DFT results

According to DFT-PBEsol, Hf2ZrGa3 (space group #65) (remark: without LO-TO splitting) has a maximum zone-center phonon frequency (no LO-TO splitting) of 222 cm^-1.

According to r2SCAN+rVV10, LaZr2Ni (space group #123) has a volume per atom of 21.6 Å³/atom.

At the LAK level, Sc2S2Te (space group Immm) shows a calculated Eg^dir of 1.735 eV.

According to N12, CaAl2B2O7 (space group #155) has an E_f of -2.90 eV/atom.

At the DFT-HSE06 level, TaAg (space group #123) shows an electronic density of states near the Fermi level (within about 0.2 eV) of 0.634 states/eV per atom and an average Fermi velocity of 6.925 10⁵ m/s.

According to DFT-PBEsol, AgSnGaF6 (space group #143) (under biaxial strain of -3% in the (0001) plane) has a static relative permittivity of 18.3.

At the DFT-HSE06 level, BaFeSeO6 (space group P312) (on the lattice of BaFeTeO6) (remark: doubtful) shows a calculated E_gap of 2.38 eV.

According to DFT-PBEsol, ordered W0.5Mo0.5Si2C3 (space group #156) has a volume per atom of 11.1 Å³/atom.

At the DFT (LDA) level, NiAs-type ScTe (-2% [1-100] uniaxial strain) (remark: without LO-TO splitting) shows a maximum zone-center phonon frequency (no LO-TO splitting) of 243 cm^-1.

Measurements on Fe2B (tetragonal CuAl2-type, I4/mcm) at ambient pressure find an ordered moment of 1.9 μB (for Fe). According to r2SCAN+SOC, tetragonal Fe2B (space group #140) (under 8 GPa) has an electronic density of states near the Fermi level (within about 0.2 eV) of 0.478 states/eV per atom, a largest on-site spin moment of 2.389 μB and a largest orbital moment magnitude on any atom of 0.053 μB.

According to DFT-r2SCAN, Al2BAs3 (space group #156) (+0.5% [0001] uniaxial strain) (remark: without LO-TO splitting) has a maximum zone-center phonon frequency (no LO-TO splitting) of 631 cm^-1.

According to DFT-PBEsol, Cd3Hg3S2Se4 (space group #164) has an electronic density of states near the Fermi level (within about 0.4 eV) of 0.349 states/eV per atom.

According to HSE12s, BaSeSO6 (space group #146) (under biaxial strain of +1.6% in the (0001) plane) has a calculated E_gap of 5.82 eV.

According to PET-OMat-S+D3(BJ) (machine-learned potential), ordered Cd0.75Zn0.25Se (space group #160) (under 2 GPa) (remark: without LO-TO splitting) has a maximum zone-center phonon frequency (no LO-TO splitting) of 232 cm^-1.

According to DFT (LDA), Ni2As (space group #129) (remark: doubtful: it includes the strain energy of another functional's geometry) has an E_f of -0.23 eV/atom.

According to DFT-HSE06, FeSi-type RuSi (space group P213) (+3% uniaxial strain along [001]) has a volume per atom of 13.0 Å³/atom.

According to r2SCAN+SOC, ordered Zr4Al0.5Ga0.5 (space group #83) has an E_f of -0.20 eV/atom.

At the DFT-r2SCAN level, Cs2Na3LiF6 (space group #5) shows a crystallographic density Dx of 3.876 g/cm³, an average nearest-neighbour interatomic distance of 2.244 Å, a length of lattice vector a of 5.947 Å, a b-axis lattice constant of 11.08 Å, a c-axis length of 5.950 Å and a lattice angle β of the conventional cell of 95.23 °.

At the r2SCAN+D3(BJ) level, HgAlSI (space group #156) shows an effective mass of electrons of 0.26 m_0.

According to DFT (LDA), InSnSb (space group #156) (+0.75% [0001] uniaxial strain) has a volume per atom of 27.9 Å³/atom.

At the DFT-PBEsol level, NbMoSi2 (space group P3m1) (on the lattice of NbMoAs2) shows a basal-plane resistivity due to electron-phonon scattering at room temperature of 78.40 micro-ohm cm, a c-axis electron-phonon resistivity at room temperature of 142.2 micro-ohm cm, a λep of 0.466 and an electronic MFP λe (T = 300 K) of 3.511 nm.

According to MACE-MPA-0+D3(BJ) (machine-learned potential), Ga2Se5 (space group #12) has a volume per atom of 25.2 Å³/atom.

At the DFT-r2SCAN level, V2NiSi (space group #123) shows a volume per atom of 12.0 Å³/atom.

At the DFT-PBEsol level, InB3P3As (space group #156) shows an E_f of -0.04 eV/atom.

According to r2SCAN+SOC, VMoIrAu (space group #47) has an electronic density of states near the Fermi level (within about 0.2 eV) of 0.634 states/eV per atom and an average Fermi velocity of 3.997 10⁵ m/s.

At the M06-SX level, Mg2ZnSSe2 (space group #156) shows a calculated E_gap of 3.23 eV.

According to DFT-PBEsol, Pb2Sn2HgTe5 (space group #8) has a compression modulus of 37 GPa.

According to DFT-PBEsol, AgGaSnSe4 (space group #82) has a lowest optical phonon frequency at Γ (imaginary shown as negative) of 47.52 cm^-1.

At the DFT-PBEsol level, Pt3Mg (space group Pm-3m) shows a free-carrier plasma energy averaged over all directions of 6.542 eV and a direction-averaged ρλ of 6.713 10⁻¹⁶ Ω m².

According to DFT-r2SCAN, ordered Sn0.25Ge0.25Si0.5O2 (space group #35) has a directional harmonic mean hole mass ⟨1/mh*⟩⁻¹ of 1.408 m_0.

According to PET-MAD-S 1.6 (machine-learned potential), MgLi2TiSe4 (space group I-4) has an E_f of -1.35 eV/atom.

According to DFT-r2SCAN, CaZrTeO6 (space group #149) (remark: doubtful) has a directional harmonic mean hole mass ⟨1/mh*⟩⁻¹ of 5.120 m_0.